Simulation summary

Crystal	Symmetry	Case	experiment	Functional	Result
Cs4LiAgV2O8	Cm	+1.5% uniaxial strain along [100]	-	PBEsol	cell parameter a 12.55 Å; b 5.992 Å; unit-cell parameter c 8.263 Å; ρ 4.683 g/cc; average nearest-neighbour interatomic distance 2.083 Å; shortest Li nearest-neighbour distance 1.934 Å
hexagonal AlBN₂	P6̄m2	-	-	rev-vdW-DF2	cell parameter a 2.875 Å; unit-cell parameter c 20.78 Å; ρ 2.205 g/cc; average nearest-neighbour interatomic distance 1.660 Å
defect chalcopyrite CdGa₂S₄	I4̄	-	a = 5.553, c = 10.172 Å, density 3.97 g/cm³ (tetragonal chalcopyrite type, directly measured)	PBEsol	cell parameter a 5.517 Å; unit-cell parameter c 10.18 Å; ρ 4.073 g/cc; average nearest-neighbour interatomic distance 2.319 Å
trigonal Ge₂Ni₇Si₂	P3m1	at 6 GPa	-	PBEsol	cell parameter a 3.852 Å; unit-cell parameter c 9.668 Å; ρ 8.183 g/cc; average nearest-neighbour interatomic distance 2.285 Å; shortest Ge nearest-neighbour distance 2.224 Å; longest Ge–X distance (X = first-shell neighbor) 2.649 Å
Pb2HfZrO6	I4mm	+2% biaxial strain in the (110) plane	-	r2SCAN	cell parameter a 5.856 Å; unit-cell parameter c 8.621 Å; ρ 8.768 g/cc; average nearest-neighbour interatomic distance 2.132 Å; shortest Hf nearest-neighbour distance 1.967 Å; longest Hf–X distance (X = first-shell neighbor) 2.318 Å
monoclinic CoNi₂PdSi₈	Cm	+1.6% biaxial strain in the (001) plane	-	r2SCAN	cell parameter a 12.98 Å; b 3.888 Å; unit-cell parameter c 6.612 Å; ρ 5.139 g/cc; average nearest-neighbour interatomic distance 2.328 Å; shortest Pd nearest-neighbour distance 2.435 Å
orthorhombic CsCu₂I₃	Cmcm	-	a = 10.548, b = 13.172, c = 6.097 Å (diffraction, on the paper's own axes), density 5.01 g/cm³ (single crystal)	PBEsol	cell parameter a 10.06 Å; b 13.08 Å; unit-cell parameter c 6.095 Å; ρ 5.304 g/cc; average nearest-neighbour interatomic distance 2.816 Å
orthorhombic N₂NbV	Pmm2	-	-	PBEsol	cell parameter a 2.842 Å; b 5.491 Å; unit-cell parameter c 9.805 Å; ρ 7.460 g/cc; average nearest-neighbour interatomic distance 2.101 Å; shortest Nb nearest-neighbour distance 2.134 Å